## TiTaZrAl5 in No. 123
AM05 results
ΔEf: -0.37 eV atom⁻¹

## ZnTe in I4/m
Stillinger-Weber (force field) results
volume per atom: 37.7 Å³ per atom
lab value: ZnTe (F-43m): volume 28.22 Å³/atom (diffraction)

## YScAgIn in No. 216
DFT-PBEsol results
electron-phonon resistivity at 300 K: 71.0 μΩ-cm

## Zr2AlN in No. 160
DFT (r2SCAN) results
basal-plane ρe-ph at 300 K: 22.02 μΩ-cm
c-axis electron-phonon resistivity at 300 K: 46.43 μΩ-cm
e-ph coupling constant: 0.373
electron mean free path at 300 K: 6.519 nm

## ordered AlTe0.75Se0.25At in No. 1
rVV10 results
remark: without LO-TO splitting
maximum zone-center phonon frequency (no LO-TO splitting): 362 cm^-1

## zincblende beryllium sulphide in No. 216, -1.5% isotropic strain within the (111) plane
PET-OMat-S (machine-learned potential) results
E(ε) − E(0): 4.683 meV/atom
avg. in-plane stress (+ = tension): -3.546 GPa

## Hf2ZrVZn2Ga2 in No. 21
WC results
density of states within about 0.4 eV of the Fermi energy: 0.699 states/eV per atom

## BaZnGaSi2 in No. 119
DFT (r2SCAN) results
electron-phonon resistivity at 300 K: 17.5 μΩ-cm

## AuC2N3 in Cmcm, +1.2% biaxial strain in the (001) plane
evGW@r2SCAN results
calculated band-gap energy: 4.83 eV

## Ag4TiTeS3 in No. 8
DFT-PBEsol results
longitudinal sound velocity vl (polycrystalline): 3.603 km/s
isotropic aggregate VS: 1.688 km/s
elastic-constant Debye temperature TD: 200.1 K

## MgZn2S2Se in Imm2
DFT-PBEsol results
harmonic mean of the directional hole effective masses: 0.445 m₀
isotropic shear modulus μ (Hill approximation): 24.88 GPa
Young's modulus (Voigt–Reuss–Hill average): 66.36 GPa
polycrystalline Poisson's ratio ν (Hill average): 0.333
longitudinal sound velocity vl (polycrystalline): 5.072 km/s

## ZnCP2 in C2/m
rVV10 results
calculated band-gap energy: 0.00 eV

## K2NaNbO4 in No. 82
DFT-PBEsol results
ΔEf: -2.21 eV atom⁻¹

## Pt in Fm-3m, -0.5% biaxial strain in the (110) plane
GFN1-xTB (tight binding) results
volume per atom: 17.3 Å³ per atom
lab value: unstrained Pt (Fm-3m): volume 15.09 Å³/atom (diffraction)

## Ca2AlBiO6 in No. 87
DFT-PBEsol results
remark: without LO-TO splitting
maximum zone-center phonon frequency (no LO-TO splitting): 723 cm^-1

## TaGaAs in No. 129
DFT (r2SCAN) results
(ρλ)_c: 28.86 10⁻¹⁶ Ω m²

## Ca3Hg2Ga in No. 123
DFT-PBEsol results
calculated density: 6.543 g/cm^3
average distance from each atom to its closest neighbor: 3.180 angstrom
a: 3.698 angstrom
cell parameter along the c axis: 10.97 angstrom
average distance from the Hg site to its 8 nearest neighbors: 3.207 angstrom

## CrMoIr8 in No. 83
BEEF-vdW results
ΔEf: -0.14 eV atom⁻¹

## SrPd3Au2 in No. 65
DFT (LDA) results
remark: doubtful: the average over energy may be far from the value at the Fermi level itself, and can even change the other way
density of states within about 0.4 eV of the Fermi energy: 0.627 states/eV per atom

## Ba2Y2O5 in No. 12
DFT-PBEsol results
remark: doubtful: two programs disagree under PBEsol
harmonic mean of the directional hole effective masses: 1.320 m₀

## LaYH4 in No. 129, 2/2 superlattice
DFT-PBEsol results
volume per atom: 12.9 Å³ per atom

## NiCu4Sn in No. 216
MS1 results
ΔEf: 0.08 eV atom⁻¹

## dirubidium tetrachlorochromate in No. 139
hybrid DFT (HSE06) results
lowest Γ-point phonon frequency excluding acoustic modes (imaginary reported as negative): 48.57 cm^-1

## BaZnSn in No. 194
r2SCAN-L results
density of states within about 0.2 eV of the Fermi energy: 0.228 states/eV per atom